Compound	lab value	Theory	Volume [Å³ per atom]
wurtzite LiF	LiF (Fm-3m): volume 8.17 Å³/atom (diffraction)	GGA-PBEsol	10.0